First-principles data

When rhombohedral LaAlO3 (space group R-3c) is calculated with SG4, the volume is 11 Å³/atom. Experiment gives it a volume of 11.05 Å³/atom (diffraction).
We ran PET-MAD-S 1.6 (machine-learned potential) on AlAsGa2InSb3 (space group Pm, #6) and found that its volume is 29 Å³/atom.
When Ag2HgGeSe3Te (space group Cm) (at 1 GPa) is calculated with LDA, the volume is 26 Å³/atom.
When La2PtSn3 (space group Imm2, #44) is calculated with PBEsol, the volume is 27 Å³/atom.
We ran PBEsol on ordered PbS0.25Te0.75 (space group C2/m, #12) (+0.75% axial strain in the [010] direction) and found that its volume is 31 Å³/atom.
When Cu2CdSnSTe3 (space group Cm) (at 1.5 GPa) is calculated with MACE-MPA-0 (machine-learned potential), the volume is 28 Å³/atom.
We ran r2SCAN+rVV10+SOC on ordered Ga0.2Al0.8Sb (space group Cm, #8) and found that its volume is 29 Å³/atom.
We ran PBEsol on NiRhScY (space group F-43m, #216) and found that its volume is 17 Å³/atom.
We ran HISS on SiSrZn (space group P6_3/mmc, #194) and found that its volume is 24 Å³/atom.
When Ba4ClFN2 (space group R-3m, #166) is calculated with HSE06, the volume is 25 Å³/atom.
We ran PBEsol on CaO3Sr2 (space group P-3m1, #164) (under biaxial strain of +0.5% in the (0001) plane) and found that its volume is 16 Å³/atom.
We ran r2SCAN on HfO6Pb2Zr (space group P1, #1) and found that its volume is 14 Å³/atom.
We ran r2SCAN on CdMgPbSe4Zn (space group I-4, #82) (+1% axial strain in the [110] direction) and found that its volume is 29 Å³/atom.
We ran vdW-DF-C09 on Pt3Ta4 (space group P6/mmm, #191) and found that its volume is 17 Å³/atom.
We ran MACE-MPA-0 (machine-learned potential) on Ba3Mg3Pd3Zn2Cd (space group Cm) and found that its volume is 28 Å³/atom.
When InTa3 (space group Pm-3n, #223) (at 6 gigapascals) is calculated with r2SCAN, the volume is 18 Å³/atom.